Computed values

When TaNb2Ge6 (C222, orthorhombic) is calculated with PBE, the formation energy is -0.32 eV per atom.
We ran PBEsol on the (11-20) surface of wurtzite CdTe (P63mc) (9.4 Å film) and found that its calculated VBM–CBM gap is 1.52 eV. Experimentally, CdTe (P63mc) has a band gap of 1.47 eV (film, UV-Vis absorption).
We ran PBEsol on a neutral vacancy on the Pd sublattice (VPd) (14-fold site) in Al2Pd3 (I4/mmm, tetragonal) (25-atom cell, Al-rich) (remark: doubtful: it includes the strain energy of another functional's geometry) and found that its formation energy is 0.57 eV.
When the Ag3Zn(111) surface (Pm-3m, cubic) (9.2 Å film) is calculated with PET-MAD-S 1.6 (machine-learned potential), the surface formation energy is 0.89 J/m2.